DFT-r2SCAN predicts that U3P3S (No. 5) has a largest atom-resolved magnetic moment of 2.14 μB, a magnetisation μ_0M of 0.56 T, an absolute DOS spin polarization at E_F of 100 % and an energy advantage of parallel spin alignment over the best alternative arrangement of 66 meV per magnetic atom.

r²SCAN+U predicts that CrClF2 (No. 141) has a mass per unit volume of 2.75 g/cm3 and a ΔE vs. competing phases of 33 meV/atom.

When CoNaF3 (Pnma) is measured, the volume is 11.83 Å³/atom (293 K, diffraction). r²SCAN+U predicts that CoNaF3 (No. 161) has a volume of 12 Å^3/atom.

DFT-HSE06 predicts that LiH2PO4 (No. 5) has a theoretical smallest valence-to-conduction band separation at the same k-point of 8.06 eV.

DFT-HSE06 predicts that LuLiCs2F6 (No. 164) has a theoretical smallest valence-to-conduction band separation at the same k-point of 8.40 eV and a mass per unit volume of 4.66 g/cm3.

r²SCAN with spin-orbit coupling in second variation gives Ta3MnFe2 (P4/mmm) a μ_orb of the most magnetic atom (r2SCAN) of 0.045 μB.

Experiment gives LiPO3 (monoclinic, P2/c) a density of 2.461 g/cm³. DFT-HSE06 predicts that LiPO3 (No. 2) has a theoretical smallest valence-to-conduction band separation at the same k-point of 7.76 eV, a mass per unit volume of 2.52 g/cm3 and a ΔE vs. competing phases of 17 meV/atom.

When CsCrCl3 (phase not stated) is measured, the ordered moment is 3.2 μB (for Cr, neutron diffraction). r²SCAN+rVV10 gives CsCrCl3 (Pm-3m) a largest atom-resolved magnetic moment of 3.55 μB, a magnetisation μ_0M of 0.37 T, an absolute DOS spin polarization at E_F of 100 % and an energy advantage of parallel spin alignment over the best alternative arrangement of 35 meV per magnetic atom.

DFT-r2SCAN gives TiOsPt2 (P4/mmm) an E_f of -0.7 eV per atom.

PBE0 predicts that ZnPbCs2F6 (No. 164) has a theoretical smallest valence-to-conduction band separation at the same k-point of 6.65 eV, a mass per unit volume of 4.66 g/cm3 and a ΔE vs. competing phases of 60 meV/atom.

When CrVF5 (C2/c) is measured, the saturation moment per atom is 0.123 μB. r²SCAN+U predicts that CrVF5 (C2/c) has a magnetic moment per atom of 0.0 μB per atom.

r²SCAN+rVV10 predicts that Cu2CO3Br2 (No. 5) has a magnetic moment per atom of 0.0 μB per atom.

DFT-r2SCAN gives Ir2OsLi3 (No. 194) a K_0 of 160 GPa.

Experiment gives SnHfS3 (Pnma) a density of 5.578 g/cm³ (orthorhombic, calculated from X-ray cell). r²SCAN+rVV10 gives SnHfS3 (No. 62) a mass per unit volume of 5.52 g/cm3, a ΔE vs. competing phases of -12 meV/atom and a cohesive energy of 5.18 eV per atom.

DFT-r2SCAN gives AgNaC2 (No. 187) an E_f of 0.4 eV per atom.

DFT-PBE predicts that CaBrCl (P21/c) has a volume of 36 Å^3/atom.